| Compound | Space group | System | Functional | Remark | Result | expt. |
|---|---|---|---|---|---|---|
| rock-salt LaS | Fm-3m | - | PET-OMat, harmonic, on a structure that the potential relaxed and DFT didn't | - | TO phonon frequency at Γ 251 cm⁻¹ | - |
| AlB2-type MgB2 | P6/mmm | - | PBE+D3 | the same as without the splitting, since it is a metal in PBE+D3 | NAC-corrected ω_max at Γ 700 cm⁻¹ | - |
| zinc-blende CuCl | F-43m | - | HSE06 | - | computed band-gap energy 2.35 eV | band gap 3.3 eV (at the zone centre) |
| antifluorite K2Se | Fm-3m | - | r²SCAN+rVV10 | - | cohesion energy 2.81 eV atom⁻¹ | cohesive energy 2.7 eV per atom (heats of formation) |
| InSb | - | - | PET-OMAD, harmonic, on a structure that the potential relaxed and DFT didn't | - | TO phonon frequency at Γ 175 cm⁻¹ | zone-centre TO phonon 22.9 meV (zinc blende, single crystal, 300 K) |
| matlockite-type SrClF | - | - | revTPSS | - | computed smallest valence-to-conduction band separation at the same k-point 6.08 eV | - |
| Li3Al2 | R-3m | - | vdW-DF2 | - | cell length a 4.484 Å; lattice parameter c 14.105 Å | a = 4.482, c = 14.18 Å (powder X-ray diffraction) |
| CeIr2 | Fd-3m | - | HSE06+D3 | - | spin moment at the Ce site 0.00 μB | - |
| GaNb4S8 | F-43m | - | revTPSS | - | formation energy per atom -1.05 eV atom⁻¹ | - |
| ScAlO3 perovskite | Pnma | - | PBE+D3 | - | bulk elastic modulus 215 GPa | bulk modulus 218 GPa (GdFeO3-type perovskite, isothermal, from high-pressure compression) |
| ZrAu2 | I4/mmm | - | optB88-vdW | - | average volume per atom 19.0 Å^3/atom | - |
| YIG (Y3Fe5O12) | - | - | PBE+D3 | - | high-frequency dielectric constant ε∞ 9.65 | electronic permittivity 4.84 (garnet) |
| orthorhombic Ba2SiO4 | - | using the r²SCAN-relaxed structure | LC-ωPBE | - | computed band-gap energy 11.98 eV | - |
| delafossite CuInO2 | R-3m | - | r2SCAN | the highest polar mode's | TO phonon frequency at Γ 616 cm⁻¹ | - |
| K3SbS4 | Cmc21 | - | BLYP | without LO-TO splitting | top zone-centre optical mode 342 cm⁻¹ | highest zone-centre phonon 390 cm⁻¹ (powder, Raman) |
| GaMo4S8 | F-43m | - | HSEsol | - | cell length a 9.648 Å | a = 9.74 Å (diffraction) |
| PbAlO(BO3) | Pnma | - | revPBE+D3, Reuss's bound, as under hydrostatic pressure | - | bulk elastic modulus 76 GPa | - |
| Pd2Al | Pnma | - | RPBE | - | formation energy per atom -0.80 eV atom⁻¹ | - |
| Ni3B | Pnma | - | MS2 | - | cell length a 5.140 Å; b lattice parameter 6.528 Å; lattice parameter c 4.335 Å | a = 5.222, b = 6.617, c = 4.392 Å (polycrystal, 293 K, Guinier powder X-ray diffraction, on the paper's own axes) |
| monazite LaPO4 | - | - | PBE+D3 | - | G (polycrystalline average) 50.9 GPa; aggregate Young's modulus 132 GPa; Poisson coefficient ν in the isotropic approximation 0.300; elastic constant C11 238 GPa; elastic constant C12 70.6 GPa; elastic constant C13 67.8 GPa | shear modulus 53 GPa (monazite), Young's modulus 133 GPa (polycrystal), Poisson's ratio 0.28 (monazite) |
| CsDyZnTe3 | Cmcm | - | HSEsol | 4f levels left out | computed band-gap energy 2.00 eV | band gap 2.12 eV (approximate value) |
| Ti2AlC MAX phase | P63/mmc | - | r²SCANh | - | elastic constant C33 304 GPa; elastic constant C44 123 GPa; elastic constant C66 132 GPa | - |
| CsLiSO4 | Pnma | - | LAK | - | average volume per atom 15.9 Å^3/atom | volume 16.25 Å³/atom (diffraction) |
| FePS3 | C2/m | - | r2SCAN | - | cell length a 5.894 Å; b lattice parameter 10.346 Å; lattice parameter c 6.941 Å; ∠(a, c) 106.49 degrees | a = 5.934, b = 10.294, c = 6.709 Å (single crystal, single-crystal XRD, on the paper's own axes) |